Calculated properties

Crystal, Symmetry, Case, Method, Remark, Result, experiment
TiTaW2N4, P3m1, -, r2SCAN, doubtful: it includes the strain energy of another functional's geometry, formation energy -0.7 eV/atom, -
Cs3LaV2O8, P21/m, -, r2SCAN, -, largest spin moment on one atom 0.000 μB, -
Ga7BP8, Pm, -, PBEsol, -, lowest optical phonon at the zone centre (negative if imaginary) 76.49 cm⁻¹, -
ZrSi3O8, Cmmm, -, B3LYP, -, computed band gap 5.1 eV, -
fluorite-type TiH2, -, "ε_[111] = -1.2%, uniaxial", PET-MAD-S 1.6 (machine-learned potential), -, lowest optical phonon at the zone centre (negative if imaginary) 1140 cm⁻¹, -
NaGaS2, P-6m2, at the lattice parameters of InGaS2, PBE+D3(BJ), -, mean distance to the nearest neighbour 2.467 Å; mean distance from the Na site to its 4 nearest neighbours 2.730 Å, -
hexagonal NbB2, -, -, PBEsol, without LO-TO splitting, highest zone-center phonon 818 cm-1, -
In2CS, P3m1, -, MACE-MPA-0 (machine-learned potential), -, elastic constant C44 9.48 GPa; Poisson's ratio (Hill average) 0.308; longitudinal speed of sound in a polycrystal 3.488 km/s; transverse speed of sound in a polycrystal 1.836 km/s; elastic Debye temperature 221.6 K, -
BaMn2Sb2, I4/mmm, +2.4% uniaxial strain along [110], r2SCAN, not the ground state, density of states within about 0.2 eV of the Fermi level 0.678 states/eV per atom; spin polarisation near the Fermi level -35.65 %; largest spin moment on one atom 3.893 μB, "unstrained BaMn2Sb2 (tetragonal ThCr2Si2-type, I4/mmm): ordered moment 3.83 μB (single crystal, for Mn, 6 K, single-crystal neutron diffraction)"
Sn3SeTe2, C2/m, -, PET-OMat-S (machine-learned potential), -, formation energy -0.3 eV/atom, -
TiSiO4, Cmmm, -, SevenNet-0 (machine-learned potential), -, lowest optical phonon at the zone centre (negative if imaginary) 163.4 cm⁻¹, -
ordered Mg0.5Zn0.5O, Pmn2_1, under 5 GPa, PBEsol, without LO-TO splitting, highest zone-center phonon 575 cm-1, -
chalcopyrite CuGaSe2, -, +2.4% (001) biaxial strain, r2SCAN, -, volume 22 Å³/atom, "unstrained CuGaSe2 (I-42d): volume 21.76 Å³/atom (293 K, diffraction)"
MgNiCr4O8, F-43m, +3.6% (111) biaxial strain, HSE06, -, magnetic moment 1.0 μB/atom, -
ordered Ga0.75Al0.25As, Cm, "ε_[001] = +4.5%, uniaxial", GFN1-xTB (tight binding), -, volume 24 Å³/atom, -
Y2ScInN4, R3m, -1.5% biaxial strain in the (0001) plane, PBEsol, -, "hole mass (harmonic mean over directions) 0.417 m_e; energy relative to the unstrained cell 7.677 meV/atom; mean in-plane stress, positive in tension -6.326 GPa", -